ordered CsSrP0.5As0.5 (space group P4mm), under biaxial strain of -2.25% in the (001) plane / DFT-r2SCAN / volume per atom 39.3 Å^3/atom
Al7As4Sb3 (space group R3), uniaxial strain ∥ [0001]: +0.8% / DFT-PBEsol / volume per atom 25.6 Å^3/atom
RbKNaSb (space group P63mc) / SevenNet-l3i5 (machine-learned potential) / volume per atom 40.2 Å^3/atom
BaVAsO6 (space group P-31m) / MS0 / volume per atom 13.8 Å^3/atom
Ir5Pd (space group Pm), at 4 GPa / DFT-PBEsol / volume per atom 14.0 Å^3/atom
Mg5PbSSe5 (space group R3) / PET-MAD-S 1.6 (machine-learned potential) / volume per atom 27.3 Å^3/atom
Ga6AlPSb6 (space group Imm2) / DFT-r2SCAN / volume per atom 27.5 Å^3/atom
ZnNi5 (space group Cmmm), +3% uniaxial strain along [100] / DFT-PBEsol / volume per atom 10.8 Å^3/atom
C16H11N3 (space group P-1) / HSE06+D3 / volume per atom 9.8 Å^3/atom [experimental value: volume 9.89 Å³/atom (293 K, diffraction)]
Ca3Cd2AsP3 (space group Cm) / DFT-HSE06 / volume per atom 22.9 Å^3/atom
NpCuPO (space group P4/nmm), uniaxial strain ∥ [001]: +2.4% / PET-OMat-S (machine-learned potential) / volume per atom 14.7 Å^3/atom [experimental value: unstrained NpCuPO (P4/nmm): volume 14.57 Å³/atom (100 K, diffraction)]
LaPtAu2 (space group C2/c) / SevenNet-0 (machine-learned potential) / volume per atom 22.0 Å^3/atom
CsFe2Sb2 (space group I4/mmm) / PET-OMat-S (machine-learned potential) (remark: doubtful: it relaxed to a cell whose proportions differ from the given one's by over 8%) / volume per atom 26.3 Å^3/atom [experimental value: volume 24.62 Å³/atom (diffraction)]
CaMgSb (space group I4/mmm) / DFT-PBEsol / volume per atom 26.1 Å^3/atom
Co2CuNi2Al5 (space group Amm2) / DFT-PBEsol / volume per atom 11.7 Å^3/atom
PtPd3Fe4 (space group I4/mmm), ferromagnetic (001) planes stacked antiferromagnetically / DFT-PBEsol / volume per atom 13.2 Å^3/atom
Li2MnBr5 (space group Cm) / DFT-PBEsol / volume per atom 26.0 Å^3/atom
SrPdSb2O6 (space group R3) / MACE-MPA-0 (machine-learned potential) / volume per atom 16.1 Å^3/atom
C8H2Br4O4 (space group C2/m) / rVV10 / volume per atom 15.7 Å^3/atom [experimental value: volume 16.09 Å³/atom (293 K, diffraction)]
MgCd6Se5Te2 (space group R3m) / PET-OMat-S (machine-learned potential) / volume per atom 31.3 Å^3/atom
Ti4Ir2Co (space group R-3m) / PET-OMat-S (machine-learned potential) / volume per atom 16.0 Å^3/atom
Mo5Cu (space group C2/m) / SevenNet-0 (machine-learned potential) / volume per atom 15.4 Å^3/atom
Pd5Si2 (space group C2/c) / MACE-MPA-0 (machine-learned potential) / volume per atom 15.0 Å^3/atom
TaRhPtZn (space group I-4m2) / DFT-r2SCAN / volume per atom 14.9 Å^3/atom